Calculated properties

PBE+D3(BJ) predicts that hexagonal AlB7N8 [#187] (external pressure of 3 GPa) has a mean atomic volume of 9.2 Å3/atom. CHGNet 0.3.0 (machine-learned potential) gives TbRhSi3 [I4mm] a mean atomic volume of 17.1 Å3/atom. PET-OMat-S+D3(BJ) (machine-learned potential) gives trigonal Ga4SeS3 [#156] (+2.4% [1-100] uniaxial strain) a mean atomic volume of 22.5 Å3/atom. PET-MAD-S 1.6+D3(BJ) (machine-learned potential) predicts that trigonal LuY2Ni3Sb3 [#156] (-1% [11-20] uniaxial strain) has a mean atomic volume of 20.3 Å3/atom. In the lab, Li3Sb (P63/mmc) at ambient pressure shows a volume of 19.88 Å³/atom (diffraction). PBEsol predicts that α-Li3Sb (external pressure of 1.5 GPa) has a mean atomic volume of 18.4 Å3/atom. rev-vdW-DF2 predicts that trigonal Sn5S3Se7 [#156] (biaxial ε_∥ = +3%, (0001) plane) has a mean atomic volume of 25.8 Å3/atom. GFN1-xTB (tight binding) gives orthorhombic AlB3N4 [#25] (external pressure of 3 GPa) a mean atomic volume of 9.8 Å3/atom. PBEsol gives rhombohedral CuBiTe2 [#166] a mean atomic volume of 25.7 Å3/atom. Experimentally, CuGaO2 (R-3m) has a volume of 11.32 Å³/atom (diffraction). PBE predicts that CuGaO2 [R3m] has a mean atomic volume of 12.6 Å3/atom. PET-MAD-S 1.6 (machine-learned potential) gives monoclinic ZrTiN2 [#12] a mean atomic volume of 10.9 Å3/atom. MACE-MPA-0 (machine-learned potential) gives orthorhombic Ag2CuSn [#25] (biaxial ε_∥ = +2%, (001) plane) a mean atomic volume of 18.1 Å3/atom. CHGNet 0.3.0 (machine-learned potential) gives orthorhombic RuCo2NiSi8 [#65] (remark: doubtful: it relaxed to a cell whose proportions differ from the given one's by over 8%) a mean atomic volume of 13.6 Å3/atom. PBEsol predicts that rhombohedral Ta5V2C6Si [#160] has a mean atomic volume of 11.2 Å3/atom. PBE gives Pb2Sn2Se3S [I4/mmm] (at 2 GPa) a mean atomic volume of 27.2 Å3/atom. PBE gives InGaN2 [Pmn21] (-2% biaxial strain in the (001) plane) a mean atomic volume of 13.4 Å3/atom. PBEsol gives tetragonal SnSi2C3 [#119] a mean atomic volume of 12.0 Å3/atom. LDA predicts that orthorhombic Cu3Zn5O8 [#38] has a mean atomic volume of 11.2 Å3/atom. PBEsol predicts that tetragonal Ca4P2O [#139] has a mean atomic volume of 21.2 Å3/atom. Experimentally, Ba2TiO4 (P21/c) has a volume of 17.65 Å³/atom (diffraction). rigid-ion Morse (force field) predicts that tetragonal Ba2TiO4 [#139] has a mean atomic volume of 15.3 Å3/atom. PET-OMAD-S (machine-learned potential) predicts that monoclinic In5AlN6 [#8] (+0.75% [100] uniaxial strain) has a mean atomic volume of 14.6 Å3/atom. Experiment gives unstrained LaPd5 (P6/mmm) a volume of 17.97 Å³/atom (diffraction). PET-MAD-S 1.6 (machine-learned potential) gives hexagonal LaPd5 [#191] (biaxial ε_∥ = +1.5%, (0001) plane) a mean atomic volume of 18.8 Å3/atom. PBE gives trigonal GaBiO4 [#152] a mean atomic volume of 16.9 Å3/atom. RPBE predicts that orthorhombic Al4PAs3 [#25] has a mean atomic volume of 23.3 Å3/atom. Experimentally, unstrained AlAs (F-43m) has a volume of 22.67 Å³/atom (diffraction). r2SCAN gives WZ AlAs (biaxial ε_∥ = +3.6%, (10-10) plane) a mean atomic volume of 24.1 Å3/atom.